First-principles data

Crystal, Space group, System, Method, Remark, Highest phonon wavenumber at q = 0 (without LO–TO splitting) [1/cm], experimental value
Mo2C, Pbcn, at 5 GPa, LDA, without LO-TO splitting, 738, -
Te3MoO12, P4/mmm, -, PET-OMat-S (machine-learned potential), without LO-TO splitting, 923, -
fluorite-type Al2Cu, "Fm-3m, #225", external pressure of 10 GPa, GGA-PBEsol, without LO-TO splitting, 333, -
rutile MgF2, -, -, SevenNet-0 (machine-learned potential), without LO-TO splitting, 467, highest zone-centre phonon 515 cm⁻¹ (polarized Raman scattering at room temperature)
PtPdGeSi, "P2_1, #4", -, PET-OMat-S (machine-learned potential), without LO-TO splitting, 347, -
wurtzite ZnO, "P6_3mc, #186", "uniaxial [0001] strain of +2%, laterally clamped", GGA-PBE, without LO-TO splitting, 497, "ZnO (P63mc): highest zone-centre phonon 552 cm⁻¹ (the silent B1 mode, at 10 K, by inelastic neutron scattering, on a single crystal)"
C11b Hf2Cu, -, -1.2% uniaxial deformation along [001], PET-MAD-S 1.6 (machine-learned potential), without LO-TO splitting, 161, -
Pb2SnTiO6, "R3m, #160", (0001) in-plane biaxial strain of -2%, GGA-PBE, without LO-TO splitting, 772, -
zinc-blende HgSe, F-43m, "+2.4% biaxial strain in the (001) plane, other dimensions held", LDA, without LO-TO splitting, 124, unstrained HgSe (F-43m): highest zone-centre phonon 132 cm⁻¹ (far-infrared reflectivity)
YbMg2Sb2, "P-3m1, #164", -, PET-OMat-S (machine-learned potential), doubtful: it relaxed to a cell whose proportions differ from the given one's by over 8%; without LO-TO splitting, 222, -
BaSrZrRuO6, "Pmmm, #47", -, MACE-MPA-0 (machine-learned potential), without LO-TO splitting, 714, -
ordered Mg0.5Cd0.5S, "P3m1, #156", "uniaxial [1-100] strain of +1%, laterally clamped", GGA-PBE, without LO-TO splitting, 312, -
ordered AlP0.5As0.5, "P-4m2, #115", "[100], [001] shear strain component = +1.8%", GFN1-xTB (tight binding), without LO-TO splitting, 390, -
PbGeC2, "P-4m2, #115", -2% uniaxial deformation along [110], PBE+D3, without LO-TO splitting, 626, -
ZnPb, Pm-3m, -, PET-OMAD-S (machine-learned potential), without LO-TO splitting, 86, -
B1 LaSe, -, -, GGA-PBE, without LO-TO splitting, 176, -